First-principles data

Task: estimate the r²SCAN result for TiNi9Si2 (space group P4/mmm).
Answer: cell volume per atom 10.7 Å^3/atom

Q: What does GGA-PBEsol give for TiCo2Be (space group Fm-3m)?
A: The cell volume per atom is 10.5 Å^3/atom.

Task: estimate the r²SCAN result for CrPt5Ge6 (space group P21/m).
Answer: cell volume per atom 16.3 Å^3/atom

Task: estimate the r2SCAN+U result for NiAu2ZrO4 (space group P-1).
Answer: cell volume per atom 13.4 Å^3/atom

Q: What does r²SCAN give for MnFe3B2 (space group Pmmn)?
A: The cell volume per atom is 9.4 Å^3/atom.

Q: What does r2SCAN+rVV10 give for Al2TeS5 (space group Pmc21)?
A: The cell volume per atom is 22.8 Å^3/atom.

Q: What does r2SCAN+U give for LiCa2Mn2Si5O14(OH) (space group P-1)?
A: The cell volume per atom is 11.4 Å^3/atom.
In experiments on it, the volume is 11.24 Å³/atom (293 K, diffraction).

Task: estimate the r²SCAN result for SrLaCuN2 (space group I4mm).
Answer: cell volume per atom 17.9 Å^3/atom

Task: estimate the r²SCAN result for Li7O2 (space group Pmmn).
Answer: cell volume per atom 12.9 Å^3/atom

Q: What does r2SCAN+rVV10 give for InAlSe2 (space group I4/mcm)?
A: The cell volume per atom is 25.4 Å^3/atom.

Task: estimate the r2SCAN+U result for ScGaTiO5 (space group P212121) (spin-unpolarized).
Answer: cell volume per atom 11.2 Å^3/atom

Task: estimate the r²SCAN result for Ti5Fe2AlC5 (space group P4/mmm).
Answer: cell volume per atom 10.8 Å^3/atom

Q: What does HSE give for Na2HgZrO4 (space group P2/c)?
A: The cell volume per atom is 13.3 Å^3/atom.

Task: estimate the r2SCAN+rVV10 result for Ag2InSbO6 (space group Pc).
Answer: cell volume per atom 12.8 Å^3/atom

Task: estimate the r2SCAN+rVV10 result for ZnNbF6 (space group P-1).
Answer: cell volume per atom 12.9 Å^3/atom

Task: estimate the r²SCAN result for Sr5C2Te (space group Pmm2).
Answer: cell volume per atom 38.0 Å^3/atom